First-principles data

Task: estimate the r2SCAN result for Ta2Os(110) (space group I4/mmm, #139).
Answer: electron work function 4.60 eV

Q: What does r²SCAN+rVV10 give for CaGeAs (space group Cmcm, #63)?
A: The magnetization M is 0.00 μB/atom.

Task: estimate the the study of doping limits (r²SCAN+rVV10, against HSE06's band edges) result for InGaTeSe (space group Pnma, #62).
Answer: p-type Fermi level limit above E_v -0.73 eV and E_CBM − E_pin for n-type doping -0.20 eV

Measurements on Ga2Sn2S5 (orthorhombic) find a band gap of 2.14 eV.
Task: estimate the HSE06 result for Ga2Sn2S5 (space group Pna21, #33).
Answer: theoretical E_g 2.33 eV

Q: What does HSE06 give for CaLaMgTaO6 (space group Pc, #7)?
A: The theoretical E_g is 5.94 eV.

Task: estimate the r²SCAN+rVV10 result for the (201) surface of CsTaWO5F2 (space group Cm) (remark: may be polar).
Answer: surface energy σ 0.87 J/m^2

Task: estimate the r²SCAN+rVV10 result for TlBaCaY(C2O4)4·8H2O (space group C2).
Answer: mass density 2.76 g/cm3, energy above the convex hull of competing phases 44 meV/atom and cohesive energy E_c 4.93 eV atom⁻¹

Task: estimate the r2SCAN result for CuSi17As3 (space group Pm, #6) (without spin polarization).
Answer: mean atomic volume 20.7 Å³ per atom

Q: What does r2SCAN give for Ca6Sn2O (space group Fm-3m, #225)?
A: The mean atomic volume is 26.4 Å³ per atom.

Q: What does r²SCAN0 give for K2Y3BO4N2 (space group R-3m, #166)?
A: The theoretical lowest direct bandgap is 5.69 eV, the mass density is 4.07 g/cm3 and the energy above the convex hull of competing phases is 39 meV/atom.

Task: estimate the r2SCAN result for In2(CN2)3 (space group P-31c, #163).
Answer: theoretical lowest direct bandgap 0.69 eV

Task: estimate the r2SCAN result for Mg6TiO8 (space group Cmcm).
Answer: formation enthalpy -3.03 eV atom⁻¹

Q: What does a hybrid's calculation of manganese's light (HSE06 ΔSCF on r²SCAN+U's structure, scaled to measurement) give for orthorhombic ZnGeN2?
A: The Mn²⁺ emission energy is 2.09 eV.

Q: What does PBEsol give for the (001) surface of Nb12Si11B (space group Amm2)?
A: The surface energy σ is 1.98 J/m^2.

Task: estimate the r²SCAN+rVV10 result for NH4Mo6S12·3NH3(010) (space group Pc, #7) (remark: perhaps lowered by a distortion).
Answer: surface energy σ 0.24 J/m^2

Q: What does HSE06+D3 give for RaBa3(PF6)8 (space group Amm2, #38)?
A: The mean atomic volume is 14.7 Å³ per atom.